Calculated properties

In2GaAlO6 (space group Cm), -1% biaxial strain in the (001) plane / DFT-LDA / electron effective mass m* 0.22 m₀
B5 Ga1 N5 P1 (space group P3m1), (0001)-plane biaxial strain: +2.4%, cell clamped out of plane / DFT (PBE) / calculated band-gap energy 0.6 eV
yttrium nickel fluoride (YNi$_2$F$_8$) (space group I$\bar{4}$2m) / PBE+U / maximum local spin moment 1.990 μB
Lu1 O7 Si2 Y1 (space group C2), -0.8% [001] uniaxial strain / DFT (PBE) / calculated minimum vertical band gap 4.826 eV
C2 Si1 Ti1 (space group R3m), -1.6% [0001] uniaxial strain / r2SCAN+D3(BJ)-ATM (remark: without LO-TO splitting) / highest Γ-point phonon frequency 793 cm^-1
1T-tungsten telluride (space group P$\bar{3}$m1) / rVV10 / density of states at the Fermi level 0.346 states/eV per atom / ⟨v$_F$⟩ 3.507 10⁵ m/s / total energy per atom referenced to the 2H (trigonal prismatic) polymorph 188.0 meV atom⁻¹
C1 N1 Ti1 Zr1 (space group P4/mmm), +1.5% [100] uniaxial strain / SevenNet-0 (machine-learned potential) / volume 12 Å³ per atom
InAlPSb (space group Pmm2) / PET-OMat-S (machine-learned potential) / volume 28 Å³ per atom
ordered Ga$_{0.4}$Al$_{0.6}$ (space group C2/m) / DFT (PBE) / d$_{min}$(Ga–first shell) 2.850 Å / longest center-to-vertex distance in the Ga coordination polyhedron 2.985 Å
Se1 Te1 Zr1, sheet / hybrid DFT (HSE06) (remark: doubtful) / conduction band minimum below the vacuum level 5.0 eV
rock-salt CsF (space group Fm-3m) / DFT (r2SCAN) / electron effective mass m* 0.42 m₀
cubic perovskite barium titanium oxide, +1% [111] uniaxial strain / rigid-ion Morse (force field) / elastic strain energy 1.218 meV atom⁻¹ / uniaxial normal stress (compression negative) 3.039 GPa
Zr4WC5 (space group R-3m), -1% biaxial strain in the (0001) plane / LDA (VWN) / N(E) within ~0.2 eV of E$_F$ 0.241 states/eV per atom
B1 indium(III) nitride, rock-salt (B1) input geometry / SCAN / volume 13 Å³ per atom [measured: InN (P63mc): volume 15.39 Å³/atom (diffraction)]
ordered Si$_{0.5}$Ge$_{0.25}$Sn$_{0.25}$ (space group Pmm2), (001) biaxial strain, ε = +2% / DFT (r2SCAN) / volume 25 Å³ per atom
RhCuAl$_4$ intermetallic (space group I422), -2% [001] uniaxial strain / DFT (PBEsol) (remark: doubtful: the run may have ended in a false, metastable or unconverged electronic or spin state) / volume 15 Å³ per atom
sodium hafnium chloride (Na$_2$Hf$_3$Cl$_8$) (space group R3m), in the unit cell of Na$_2$Ti$_3$Cl$_8$ / DFT (r2SCAN) (remark: doubtful) / electron effective mass m* 1.32 m₀
Ge3 S2 Sn2 Te3 (space group Cm), -1.6% [010] uniaxial strain / DFT (r2SCAN) / unit cell dimension a 7.779 Å / unit-cell parameter b 4.094 Å / lattice parameter c 17.09 Å / volumetric mass density 5.525 g/cm3 / average nearest-neighbor distance ⟨d$_{NN}$⟩ 2.707 Å / d$_{min}$(Sn–first shell) 2.713 Å
Y6InGaC2 (space group Fm-3m) / PET-MAD-S 1.6 (machine-learned potential) / volume 23 Å³ per atom
magnesium zinc tin oxide (MgZnSn$_2$O$_6$) (space group R3) / rigid-ion Morse (force field) / bulk elastic modulus 149 GPa
palladium nickel silicide (PdNi$_3$Si$_8$) (space group Cmmm) / MACE-MPA-0 (machine-learned potential) / arithmetic mean of the Voigt and Reuss shear moduli 32.48 GPa / modulus of elasticity (Hill average) 90.80 GPa / polycrystalline Poisson's ratio ν (Hill average) 0.398 / speed of sound (longitudinal, polycrystalline) 6.236 km/s / transverse acoustic velocity v$_T$ in polycrystalline form 2.570 km/s / Debye temperature derived from elastic moduli 357.0 K
magnesium titanium tin oxide (Mg$_2$TiSnO$_6$) (space group R3) / DFT (PBEsol) / calculated band-gap energy 3.1 eV
Ga3As2P (space group I-4m2) / DFT (PBE) / calculated minimum vertical band gap 0.588 eV
Sr2ZnBi2 (space group Ibam), -1.2% uniaxial strain along [001] / DFT (r2SCAN) / unit cell dimension a 7.069 Å / unit-cell parameter b 13.87 Å / lattice parameter c 6.836 Å / volumetric mass density 6.525 g/cm3 / average nearest-neighbor distance ⟨d$_{NN}$⟩ 3.005 Å / d$_{min}$(Bi–first shell) 2.825 Å